crystal, space group, case, theory, remark, result, experimental value
RbK4AuSb2, #166, -, vdW-DF3-opt1, -, volume 35.7 Å3/atom, -
InGa5NPBi4, Pmm2, -, LDA, -, D(E) averaged from about 0.4 eV below to about 0.4 eV above E_F 0.133 states/eV per atom, -
TaNiP, P63/mmc, on the lattice of HfNiP, r2SCAN, -, (ρλ)_c 36.02 10⁻¹⁶ Ω m², -
Ba2ZnH6, #164, -, PBEsol, without LO-TO splitting, highest Γ-point phonon frequency 1200 1/cm, -
VCu, #11, -, vdW-DF, doubtful, mean Fermi speed 2.716 10⁵ m/s, -
hexagonal gallium telluride, -, -, PBEsol+D3(BJ), -, calculated direct band gap 0.518 eV, "GaTe (P63/mmc): smallest direct gap = 1.45 eV (film, optical transmission)"
Pb4SSe2Te, #123, -0.5% biaxial strain in the (001) plane, LDA, -, lowest Γ-point phonon frequency excluding acoustic modes (imaginary reported as negative) -36.44 1/cm, -
Li5CuO4, #12, -, PBEsol+DMFT, -, max. long-lived d moment (PM state) 0.000 μB; highest instantaneous on-site magnetic moment of the d electrons 0.815 μB, -